Within PBE+D3(BJ), SeS (C2) (C2 order with 33% unlike pairs) is found to have a density ρ of 3.836 g/cm³, a mean nearest-neighbor separation of 2.205 angstrom, a cell parameter a of 11.88 angstrom and a conventional-cell β of 126.7 °. Measurements on SeS (phase not stated) find a density of 3.1 g/cm³.
Within GGA-PBEsol, cesium iodide (Fm-3m, #225) ((001) in-plane biaxial strain of -3%) is found to have a density ρ of 4.080 g/cm³, a mean nearest-neighbor separation of 3.707 angstrom, a distance from cesium to the closest atom in its first coordination shell of 3.707 angstrom, a longest Cs bond length in the first coordination shell of 3.846 angstrom and an out-of-plane strain ε_⊥ for the (001) orientation of 0.638 %. As measured, unstrained CsI (cubic, Pm-3m) has a density of 4.51 g/cm³ (298 K).
GeZn3O4 (P3m1, #156) was studied in GGA-PBE, where its density ρ equals 5.154 g/cm³, its mean nearest-neighbor separation equals 2.017 angstrom, its cell parameter a equals 3.309 angstrom, its unit-cell parameter c equals 11.31 angstrom and its ⟨d⟩ from the Ge site to its 4 NNs equals 2.238 angstrom.
MgSc2O4 (Fd-3m, #227) was studied in GGA-PBEsol, where its density ρ equals 3.569 g/cm³, its mean nearest-neighbor separation equals 2.048 angstrom, its cell parameter a equals 8.721 angstrom and its ⟨d⟩ from the O site to its 4 NNs equals 2.084 angstrom.
rock-salt lead telluride (Fm-3m, #225) was studied in rev-vdW-DF2, where its density ρ equals 8.010 g/cm³, its mean nearest-neighbor separation equals 3.262 angstrom, its cell parameter a equals 6.524 angstrom and its ⟨d⟩ from the Pb site to its 3 NNs equals 3.262 angstrom. When PbTe (Fm-3m) is measured, the density is 8.2459 g/cm³ (altaite, 298 K, X-ray) and a = 6.462 Å (rocksalt, 300 K).
ordered Ba0.5Ca0.5CdO2 (P4/mmm, #123) was studied in GGA-PBE, where its density ρ equals 5.786 g/cm³, its mean nearest-neighbor separation equals 2.347 angstrom, its cell parameter a equals 4.391 angstrom, its unit-cell parameter c equals 6.938 angstrom and its ⟨d⟩ from the Ba site to its 8 NNs equals 2.892 angstrom.
Within GGA-PBE, Mn2AlC2 (Cmmm, #65) is found to have a density ρ of 5.884 g/cm³, a mean nearest-neighbor separation of 1.983 angstrom, a cell parameter a of 2.603 angstrom, a b of 12.84 angstrom, a unit-cell parameter c of 2.717 angstrom and a ⟨d⟩ from the C site to its 2 NNs of 1.604 angstrom.
Within GGA-PBEsol, Ba2MnCrO6 (P4/mmm, #123) (remark: not the ground state) is found to have a density ρ of 6.766 g/cm³, a mean nearest-neighbor separation of 2.095 angstrom, a cell parameter a of 3.876 angstrom, a unit-cell parameter c of 7.801 angstrom and a ⟨d⟩ from the Cr site to its 6 NNs of 1.936 angstrom.
TaTi3Si3Ge (Pm, #6) was studied in GGA-PBEsol, where its density ρ equals 6.727 g/cm³, its mean nearest-neighbor separation equals 2.574 angstrom, its cell parameter a equals 4.420 angstrom, its b equals 3.579 angstrom, its unit-cell parameter c equals 7.513 angstrom and its conventional-cell β equals 90.07 °.
KLaFeBiO6 (F-43m, #216) was studied in GGA-PBEsol, where its density ρ equals 6.773 g/cm³, its mean nearest-neighbor separation equals 2.098 angstrom, its cell parameter a equals 8.084 angstrom and its ⟨d⟩ from the Bi site to its 6 NNs equals 2.173 angstrom.
CsKCdSe2 (P-4m2) was studied in GGA-PBEsol, where its density ρ equals 4.298 g/cm³, its mean nearest-neighbor separation equals 2.998 angstrom, its cell parameter a equals 4.907 angstrom, its unit-cell parameter c equals 7.097 angstrom and its ⟨d⟩ from the Cd site to its 4 NNs equals 2.789 angstrom.
body-centered cubic molybdenum was studied in GGA-PBE, where its density ρ equals 10.09 g/cm³, its mean nearest-neighbor separation equals 2.737 angstrom, its cell parameter a equals 3.161 angstrom and its ⟨d⟩ from the Mo site to its 14 NNs equals 2.919 angstrom. Experiment gives Mo (Im-3m) a density of 10.22 g/cm³ (at STP) and a = 3.146 Å (X-ray powder camera).
Within r²SCAN, Pb2BiTaO6 (P4/mmm) is found to have a density ρ of 9.798 g/cm³, a mean nearest-neighbor separation of 2.229 angstrom, a cell parameter a of 4.236 angstrom, a unit-cell parameter c of 8.504 angstrom and a ⟨d⟩ from the Pb site to its 12 NNs of 3.003 angstrom.
CrNiTe2 (R3m, #160) was studied in GGA-PBE, where its density ρ equals 5.810 g/cm³, its mean nearest-neighbor separation equals 2.540 angstrom, its cell parameter a equals 4.147 angstrom, its unit-cell parameter c equals 21.07 angstrom and its ⟨d⟩ from the Ni site to its 4 NNs equals 2.501 angstrom.
cobalt (Im-3m, #229) was studied in GGA-PBEsol, where its density ρ equals 9.288 g/cm³, its mean nearest-neighbor separation equals 2.392 angstrom, its cell parameter a equals 2.762 angstrom and its ⟨d⟩ from the Co site to its 8 NNs equals 2.392 angstrom. Experimentally, it has a = 2.827 Å (bcc). Experimentally, Co (α) has a density of 8.9 g/cm³ (293 K).
Within r²SCAN, PtHg3Se3Te (P4/mmm, #123) is found to have a density ρ of 10.40 g/cm³, a mean nearest-neighbor separation of 2.824 angstrom, a cell parameter a of 5.729 angstrom, a unit-cell parameter c of 5.647 angstrom and a ⟨d⟩ from the Hg site to its 6 NNs of 2.851 angstrom.
Within GGA-PBE, Ag2FBr (P4/nmm, #129) (remark: doubtful) is found to have a density ρ of 6.170 g/cm³, a mean nearest-neighbor separation of 2.355 angstrom, a cell parameter a of 3.984 angstrom and a unit-cell parameter c of 10.67 angstrom.
Within GGA-PBEsol, CuCo3PtNi3 (P-4m2, #115) is found to have a density ρ of 11.32 g/cm³, a mean nearest-neighbor separation of 2.480 angstrom, a cell parameter a of 3.566 angstrom, a unit-cell parameter c of 7.051 angstrom and a ⟨d⟩ from the Cu site to its 12 NNs of 2.485 angstrom.
ordered Ba0.5Ca0.5SnO3 (Pm, #6) was studied in GGA-PBEsol, where its density ρ equals 6.185 g/cm³, its mean nearest-neighbor separation equals 2.157 angstrom, its cell parameter a equals 4.098 angstrom, its b equals 5.781 angstrom, its unit-cell parameter c equals 5.789 angstrom and its conventional-cell β equals 90.69 °.
GeSb2Se4 (I-4m2, #119) was studied in GGA-PBE, where its density ρ equals 5.639 g/cm³, its mean nearest-neighbor separation equals 2.835 angstrom, its cell parameter a equals 5.732 angstrom, its unit-cell parameter c equals 11.33 angstrom and its average Se-site bond length (first coordination sphere) equals 2.858 angstrom.
Within GGA-PBEsol, MnSeO4 (Cmcm) (spins alternating (001) planes) is found to have a density ρ of 4.251 g/cm³ and a mean nearest-neighbor separation of 1.740 angstrom. As measured, MnSeO4 (α, NiSO4 type, Cmcm) has a density of 4.175 g/cm³ (X-ray density).
FeBiO3 (R3c) was studied in GGA-PBEsol (remark: not the ground state), where its density ρ equals 9.022 g/cm³, its mean nearest-neighbor separation equals 2.030 angstrom, its cell parameter a equals 5.459 angstrom, its unit-cell parameter c equals 13.38 angstrom and its ⟨d⟩ from the Fe site to its 6 NNs equals 1.964 angstrom. When it is measured, the density is 8.38 g/cm³ (bulk) and a = 5.563, c = 13.829 Å (rhombohedral, ceramic, X-ray diffraction).
Within GGA-PBE, antiperovskite Cr3GaN is found to have a density ρ of 7.130 g/cm³, a mean nearest-neighbor separation of 2.069 angstrom, a cell parameter a of 3.822 angstrom and a ⟨d⟩ from the Cr site to its 2 NNs of 1.911 angstrom. In the lab, Cr3GaN (Pm-3m) shows a = 3.879 Å (cubic antiperovskite).
Within PBE+D3(BJ), InB5P6 (Amm2, #38) is found to have a density ρ of 2.913 g/cm³, a mean nearest-neighbor separation of 1.897 angstrom, a cell parameter a of 6.849 angstrom, a b of 3.295 angstrom, a unit-cell parameter c of 17.92 angstrom and a ⟨d⟩ from the In site to its 3 NNs of 2.283 angstrom.
K2TlIn (F-43m, #216) (uniaxial strain ∥ [110]: -0.8%) was studied in GGA-PBE, where its density ρ equals 4.798 g/cm³, its mean nearest-neighbor separation equals 3.530 angstrom, its distance from potassium to the closest atom in its first coordination shell equals 3.540 angstrom, its longest K bond length in the first coordination shell equals 3.556 angstrom and its average transverse strain equals 0.321 %.
Within GGA-PBEsol, LiAuCo2O4 (C2/m, #12) is found to have a density ρ of 7.810 g/cm³, a mean nearest-neighbor separation of 1.909 angstrom, a cell parameter a of 11.76 angstrom, a b of 2.865 angstrom, a unit-cell parameter c of 4.918 angstrom and a conventional-cell β of 98.24 °.
ordered TiReS3.5Se0.5 (P3m1, #156) was studied in PBE+D3(BJ), where its density ρ equals 6.000 g/cm³, its mean nearest-neighbor separation equals 2.412 angstrom, its cell parameter a equals 3.248 angstrom, its unit-cell parameter c equals 23.37 angstrom and its ⟨d⟩ from the Ti site to its 6 NNs equals 2.413 angstrom.
Within GGA-PBEsol, tin dioxide (C222_1, #20) is found to have a density ρ of 3.710 g/cm³, a mean nearest-neighbor separation of 1.937 angstrom, a cell parameter a of 5.674 angstrom, a b of 9.810 angstrom, a unit-cell parameter c of 9.694 angstrom and a ⟨d⟩ from the Sn site to its 4 NNs of 1.946 angstrom. Measurements on SnO2 (P42/mnm) find a density of 7 g/cm³ (288 to 298 K).
tungsten carbide (P6_3mc, #186) was studied in GGA-PBEsol, where its density ρ equals 13.02 g/cm³, its mean nearest-neighbor separation equals 1.998 angstrom, its cell parameter a equals 3.119 angstrom, its unit-cell parameter c equals 17.79 angstrom and its ⟨d⟩ from the W site to its 4 NNs equals 2.032 angstrom. Experimentally, WC (P-6m2) has a density of 15.6 g/cm³ (298 K).
RuCoPtSi6 (I4mm, #107) was studied in GGA-PBE, where its density ρ equals 6.563 g/cm³, its mean nearest-neighbor separation equals 2.384 angstrom, its cell parameter a equals 3.859 angstrom, its unit-cell parameter c equals 17.79 angstrom and its ⟨d⟩ from the Pt site to its 8 NNs equals 2.516 angstrom.
TlGaSeTe (P4/mbm, #127) was studied in GGA-PBEsol, where its density ρ equals 7.267 g/cm³, its mean nearest-neighbor separation equals 2.679 angstrom, its cell parameter a equals 8.163 angstrom and its unit-cell parameter c equals 6.593 angstrom.
Within GGA-PBE, PbAs2O6 (P-31m) is found to have a density ρ of 6.309 g/cm³, a mean nearest-neighbor separation of 1.952 angstrom, a cell parameter a of 4.976 angstrom, a unit-cell parameter c of 5.561 angstrom and a ⟨d⟩ from the Pb site to its 6 NNs of 2.577 angstrom. Experiment gives it a density of 6.42 g/cm³ (288 K, specific gravity 15/15 C, crystalline salt) and a = 4.87, c = 5.49 Å (PbSb2O6 type).